DFT results

We ran PBEsol on CuAgZnTiS₄ (No. 82) (remark: without LO-TO splitting) and found that its highest zone-center phonon is 405 cm-1. When RuGe2 (C2/m) (+1% uniaxial strain along [100], other dimensions held) is calculated with PBEsol, the density of states within about 0.2 eV of the Fermi level is 0.217 states/eV per atom, the energy relative to the unstrained cell is 1.572 meV/atom and the uniaxial stress, positive in tension is 3.342 GPa. When NaGeH (No. 11) is calculated with OFR2, the volume is 16.9 Å³/atom. When ZrIr₂Li (No. 123) is calculated with PBEsol, the formation energy is -0.51 eV/atom. We ran r²SCAN+D3(BJ) on Mg₂Hf₂AsP₃ (No. 6) (external pressure of 3 GPa) and found that its density of states within about 0.2 eV of the Fermi level is 0.139 states/eV per atom. We ran PBEsol on MgYCu2 (Fm-3m) (on the lattice of MgScCu2) and found that its calculated band gap is 0.00 eV. When SiSn (No. 38) is calculated with TM, the density of states within about 0.2 eV of the Fermi level is 0.106 states/eV per atom. When MgO (P42/mnm) is calculated with r2SCAN, the density is 2.711 g/cm³, the mean distance to the nearest neighbour is 1.951 Å, the lattice constant a is 5.498 Å, the lattice constant c is 3.267 Å and the mean distance from the Mg site to its 4 nearest neighbours is 1.973 Å. Experiment gives MgO (Fm-3m) a density of 3.584 g/cm³ (X-ray diffraction). We ran sX-LDA on β-GaS and found that its lowest optical phonon at the zone centre (negative if imaginary) is 27.30 cm⁻¹. We ran r2SCAN on BaPdGa (No. 187) (remark: without LO-TO splitting) and found that its highest zone-center phonon is 179 cm-1. When CaNb₂O₆ (No. 12) (biaxially strained by +1% in the (001) plane) is calculated with vdW-DF, the calculated smallest direct gap is 3.517 eV. When LaY3Fe4C4 (I4mm) is calculated with optB86b-vdW+U, the density of states within about 0.4 eV of the Fermi level is 0.861 states/eV per atom. We ran GW (G0W0 from PBEsol) on ZnAl₂Se₄ (No. 121) and found that its calculated smallest direct gap is 3.313 eV. Measurements on ZnAl2Se4 (I-4) find a band gap of 3.52 eV (13 K, optical energy gap). We ran rVV10 on TeP2O6F2 (P-3) (-1% biaxial strain in the (0001) plane) and found that its volume is 14.4 Å³/atom. We ran AM05 on NaSe₃ (No. 44) (remark: doubtful: it includes the strain energy of another functional's geometry) and found that its formation energy is -0.37 eV/atom. When TiPtNiZn (No. 119) (ε_[100] = -1.5%, uniaxial) is calculated with LAK (remark: doubtful: the average over energy may be far from the value at the Fermi level itself, and can even change the other way), the density of states within about 0.2 eV of the Fermi level is 0.364 states/eV per atom.